Calculated properties

formula, symmetry, case, functional, remark, result, observed
hexagonal Na3Sb, No. 194, -, DFT (PBE), -, lattice constant a 5.364 Å; lattice constant c 9.540 Å, "a = 5.366, c = 9.515 Å (hexagonal)"
HfSn3S5Se2Te, No. 1, -, PET-MAD-S 1.6 (machine-learned potential), -, volume 25.6 Å³ per atom, -
YSc6AlN8, Fm-3m, -, PET-MAD-S 1.6 (machine-learned potential), -, bulk modulus 195 GPa, -
GeBiSbTe4, R3m, -, optB88-vdW, -, hole mass (harmonic mean over directions) 0.214 m_e, -
LiAl5O8, No. 53, "neutral oxygen vacancy (site 2 of 3), 28-atom supercell, elemental reference states", DFT (PBEsol), -, formation energy 6.66 eV, -
SrGaGeH, P3m1, "La substituting for Sr, 1 in 9", DFT (PBEsol), -, lattice constant a 4.231 Å; lattice constant c 4.790 Å; mean distance from the doped site to its 3 nearest neighbours 2.396 Å; change in volume per atom -1.065 %, -
NaBaGa3P4, No. 215, -, PET-MAD-S 1.6 (machine-learned potential), -, formation energy -0.21 eV per atom, -
Sc3TiN4, No. 221, -, rSCAN, doubtful: it includes the strain energy of another functional's geometry, formation energy -2.14 eV per atom, -
HfTiRuN3, No. 156, -, DFT (PBEsol), -, lattice constant a 3.174 Å; lattice constant c 6.902 Å, -
AlCu, P-1, "Ge substituting for Al (next to 5 Al and 6 Cu), 1 in 15", DFT (PBE), doubtful: it includes the strain energy of another functional's geometry, substitution energy 0.84 eV, -
LaCoSi, No. 129, "(100) surface plane, 6.0 Å thick layer", optB86b-vdW, -, work function 3.08 eV, LaCoSi (P4/nmm): work function 2.7 eV
ilmenite-type MgSnO3, -, "(0001) surface plane, 4.7 Å thick layer", PBE+D3(BJ), -, ionization energy 5.58 eV, -